Simulation summary

compound & symmetry & case & theory & remark & result & lab value \\
\hline
CS2 (carbon bisulfide) & Pbcn, no. 60 & P = 1 GPa & rVV10 & - & cell volume per atom 23.1 Å^3/atom & - \\
Cd2Zn2Se3Te & C2 & +1% biaxial strain in the (001) plane, other dimensions held & mBEEF & - & hole conductivity effective mass (directional harmonic mean) 0.267 m₀ & - \\
PtAuSb2 & P-3m1, no. 164 & - & PET-OMat-S (machine-learned potential) & - & cell volume per atom 23.0 Å^3/atom & - \\
GeSn6C & R3m, no. 160 & - & GFN1-xTB (tight binding) & - & cell volume per atom 28.1 Å^3/atom & - \\
Sr2CdGeN & P21/m, no. 11 & -2% (001) biaxial strain & DFT-PBEsol & doubtful & total energy per atom referenced to zero strain 6.166 meV per atom & - \\
MgHf2Ni9 & P4/mmm & +0.8% biaxial strain in the (001) plane & DFT-PBEsol & - & net spin moment 0.07 μ_B/atom & - \\
K3Tl2AuO2Te & P-4m2, no. 115 & - & DFT-PBEsol & doubtful & orientationally averaged electronic relative permittivity εr,∞ 6.362; static refractive index n(0) averaged over directions 2.522 & - \\
PbTe (lead monotelluride) & P63/mmc, no. 194 & +2% [0001] uniaxial strain, lateral dimensions fixed & PBEsol0 & - & onset of the high-absorption region (α ≥ 10/μm) 2.255 eV; reflectivity at 589 nm 46.71 %; refractive index at 589 nm 5.312; extinction coefficient k at 589 nm 0.158; refractive index at 193 nm 0.641; extinction coefficient k at 193 nm 2.139 & unstrained PbTe (Fm-3m): refractive index = 5.63 (high-frequency optical limit) \\
MnNiTe & R3m & - & OFR2 & doubtful: the gap is so narrow that the bands may be inverted & effective mass of electrons 0.06 m₀ & - \\
Zr3Ti3Sn2Ge & P-62m, no. 189 & - & DFT-PBEsol & - & formation enthalpy -0.66 eV atom⁻¹ & - \\
Fe2Sb3 & R-3c, no. 167 & - & r²SCAN+rVV10 & - & net spin moment 0.85 μ_B/atom & - \\
Ti2Nb2NiAl7 & Imm2 & - & DFT-r2SCAN & - & cell volume per atom 15.3 Å^3/atom & - \\
K5H4Cl & R-3m, no. 166 & - & WC & - & theoretical band gap 3.51 eV & - \\
Mn2Pd12BiSb & I4/mmm, no. 139 & antiferromagnetic order between adjacent (101) planes & MS0 & - & net spin moment 0.00 μ_B/atom & - \\
SiO2 & P212121 & +1% biaxial strain in the (010) plane & BKS (force field) & - & cell volume per atom 13.4 Å^3/atom & unstrained SiO2 (P3221): volume = 12.55 Å³/atom (diffraction) \\
SbSc3S4Te2 & Cm & - & PET-MAD-S 1.6 (machine-learned potential) & - & cell volume per atom 32.8 Å^3/atom & - \\